Computed values

Ti3C2N [P-3m1] was studied in HSE06 (remark: without LO-TO splitting), where its highest phonon wavenumber at q = 0 (without LO–TO splitting) equals 729 cm⁻¹. Within PET-MAD-S 1.6 (machine-learned potential), BaB2HfO6 [R-3] (remark: without LO-TO splitting) is found to have a highest phonon wavenumber at q = 0 (without LO–TO splitting) of 1220 cm⁻¹. Zn2Ir [P-62m] was studied in PET-MAD-S 1.6 (machine-learned potential) (remark: without LO-TO splitting), where its highest phonon wavenumber at q = 0 (without LO–TO splitting) equals 241 cm⁻¹. Rh3W [Pm-3m] was studied in PBEsol (remark: without LO-TO splitting), where its highest phonon wavenumber at q = 0 (without LO–TO splitting) equals 219 cm⁻¹. Al2Ga2Sc3N7 [R-3m] (on the lattice of Sc3In2Al2N7) was studied in HSE06 (remark: without LO-TO splitting), where its highest phonon wavenumber at q = 0 (without LO–TO splitting) equals 704 cm⁻¹. CsAuMnTe2 [Cmme] (on the lattice of CsAuHgTe2) was studied in PBEsol (remark: without LO-TO splitting), where its highest phonon wavenumber at q = 0 (without LO–TO splitting) equals 203 cm⁻¹. Within HSE06, PtPdSr2H8 [C2/m] (remark: without LO-TO splitting) is found to have a highest phonon wavenumber at q = 0 (without LO–TO splitting) of 2153 cm⁻¹. GaFe5 [Cmmm] (+1.6% biaxial strain in the (001) plane) was studied in r2SCAN (remark: without LO-TO splitting), where its highest phonon wavenumber at q = 0 (without LO–TO splitting) equals 299 cm⁻¹. Within PET-OMat-S (machine-learned potential), SrCaRh2Zn [Imm2] (remark: without LO-TO splitting) is found to have a highest phonon wavenumber at q = 0 (without LO–TO splitting) of 207 cm⁻¹. Cu2MgSiS2Se2 [Fmm2] was studied in PET-OMAD-S (machine-learned potential) (remark: without LO-TO splitting), where its highest phonon wavenumber at q = 0 (without LO–TO splitting) equals 463 cm⁻¹. Within HSE06, CsLiI2 [P4/nmm] (remark: without LO-TO splitting) is found to have a highest phonon wavenumber at q = 0 (without LO–TO splitting) of 316 cm⁻¹. CuFeBa4O6 [C2/m] was studied in r2SCAN (remark: without LO-TO splitting), where its highest phonon wavenumber at q = 0 (without LO–TO splitting) equals 607 cm⁻¹. Within PBEsol, Zr4CN3 [R-3m] (at 6 GPa) (remark: without LO-TO splitting) is found to have a highest phonon wavenumber at q = 0 (without LO–TO splitting) of 620 cm⁻¹. BaSi2 [P6/mmm] (-0.5% uniaxial strain along [11-20]) was studied in LDA (remark: without LO-TO splitting), where its highest phonon wavenumber at q = 0 (without LO–TO splitting) equals 441 cm⁻¹. Measurements on BaSi2 (orthorhombic, Pnma) find a highest zone-centre phonon of 486 cm⁻¹ (film, Raman microscopy). Within PET-OMat-S (machine-learned potential), Mn3Pt2 [P4/mmm] (-2% uniaxial strain along [100]) (remark: not the ground state; without LO-TO splitting) is found to have a highest phonon wavenumber at q = 0 (without LO–TO splitting) of 243 cm⁻¹. FeNb2 [P-3m1] (on the lattice of Nb2Ru) was studied in r2SCAN (remark: without LO-TO splitting), where its highest phonon wavenumber at q = 0 (without LO–TO splitting) equals 225 cm⁻¹. Within PET-OMat-S (machine-learned potential), Ta3AsP2 [P-6m2] (remark: without LO-TO splitting) is found to have a highest phonon wavenumber at q = 0 (without LO–TO splitting) of 396 cm⁻¹. AlCdSbSe [R3m] was studied in PET-OMAD-S (machine-learned potential) (remark: without LO-TO splitting), where its highest phonon wavenumber at q = 0 (without LO–TO splitting) equals 337 cm⁻¹. Within r2SCAN, Al4Ni5Ta [P4/mmm] (remark: without LO-TO splitting) is found to have a highest phonon wavenumber at q = 0 (without LO–TO splitting) of 357 cm⁻¹. SrLa2S2F4 [I4/mmm] (+0.5% biaxial strain in the (001) plane) was studied in HSE06 (remark: without LO-TO splitting), where its highest phonon wavenumber at q = 0 (without LO–TO splitting) equals 376 cm⁻¹. Within MACE-MPA-0 (machine-learned potential), HgMn3STe3 [Amm2] (on the lattice of HgZn3STe3) (remark: without LO-TO splitting) is found to have a highest phonon wavenumber at q = 0 (without LO–TO splitting) of 310 cm⁻¹. Within PBEsol, PtRu2Ta [I-4m2] (remark: without LO-TO splitting) is found to have a highest phonon wavenumber at q = 0 (without LO–TO splitting) of 214 cm⁻¹. Within r2SCAN, TiYGe [P4/nmm] (remark: without LO-TO splitting) is found to have a highest phonon wavenumber at q = 0 (without LO–TO splitting) of 275 cm⁻¹. full-Heusler Ru2TiGe (+1.8% shear strain between [110] and [001]) was studied in HSE06 (remark: without LO-TO splitting), where its highest phonon wavenumber at q = 0 (without LO–TO splitting) equals 271 cm⁻¹.